Computed values

1. Ba$_2$Pt (P4$_2$/mnm, No. 136): rev-vdW-DF2 E$_f$ -0.67 eV atom⁻¹
2. Ru$_2$HfIn (Fm-3m, No. 225): r²SCAN E$_f$ -0.49 eV atom⁻¹
3. LuSiS (P4/nmm, No. 129): r²SCAN E$_f$ -1.38 eV atom⁻¹
4. Rb$_2$Ti$_3$O$_7$ (C2/m, No. 12): r²SCAN E$_f$ -2.97 eV atom⁻¹
5. PdBi$_2$ (P-3m1, No. 164): r2SCAN+rVV10 E$_f$ -0.15 eV atom⁻¹
6. LaAu$_2$Cd$_2$ (I4/mmm, No. 139): r²SCAN E$_f$ -0.61 eV atom⁻¹
7. YAl$_2$AsSe$_6$ (Pm, No. 6): r2SCAN+rVV10 E$_f$ -1.03 eV atom⁻¹
8. LiBiSn$_2$Te$_4$ (C2/m, No. 12): r2SCAN+rVV10 E$_f$ -0.44 eV atom⁻¹
9. NaBeSb (P6$_3$/mmc, No. 194): r²SCAN E$_f$ -0.30 eV atom⁻¹
10. SbF3 (Pnma): HSE06+D3 E$_f$ -2.35 eV atom⁻¹; vs expt.: SbF3 (orthorhombic, Ama2): formation enthalpy -915.5 kJ/mol (298 K)
11. Li4InI5 (I4/m): r2SCAN+rVV10 E$_f$ -1.14 eV atom⁻¹
12. Zr4IrCu (I422): r²SCAN E$_f$ -0.43 eV atom⁻¹
13. Hf$_2$Ta$_3$Se$_2$ (I4/mmm, No. 139): vdW-DF3-opt2 E$_f$ -0.64 eV atom⁻¹
14. Li2AgAu (Fm-3m): r²SCAN E$_f$ -0.37 eV atom⁻¹
15. Ti$_3$ReC$_4$ (R-3m, No. 166): r²SCAN E$_f$ -0.61 eV atom⁻¹
16. CaNiAl$_2$ (Cmcm, No. 63): r²SCAN E$_f$ -0.50 eV atom⁻¹
17. PON (Cc, No. 9): r²SCAN E$_f$ -1.28 eV atom⁻¹; vs expt.: PON (alloy, I-42d): formation enthalpy -371.7 kJ/mol (298 K, high-temperature solution calorimetry in sodium molybdate melt)
18. Au$_3$TlGe (P4mm, No. 99): GGA-PBE E$_f$ -0.02 eV atom⁻¹
19. Ba$_3$SbI$_3$ (Pm-3m, No. 221): r2SCAN+rVV10 E$_f$ -1.82 eV atom⁻¹
20. PrPd2In7 (I4/mmm): r2SCAN+rVV10 E$_f$ -0.54 eV atom⁻¹
21. GeTe (R-3m, No. 166): r2SCAN+rVV10 E$_f$ -0.03 eV atom⁻¹; vs expt.: GeTe (R3m): formation enthalpy -7.8 kcal/mol, or -0.169 eV/atom (298 K)
22. NiSiP (P2$_1$3, No. 198): r²SCAN E$_f$ -0.14 eV atom⁻¹
23. TlRa2TaO6 (Fm-3m): r²SCAN E$_f$ -2.61 eV atom⁻¹
24. CaCd$_3$ (Pm-3m, No. 221): r²SCAN E$_f$ -0.23 eV atom⁻¹; vs expt.: CaCd3 (phase not stated): formation enthalpy -126 kJ/mol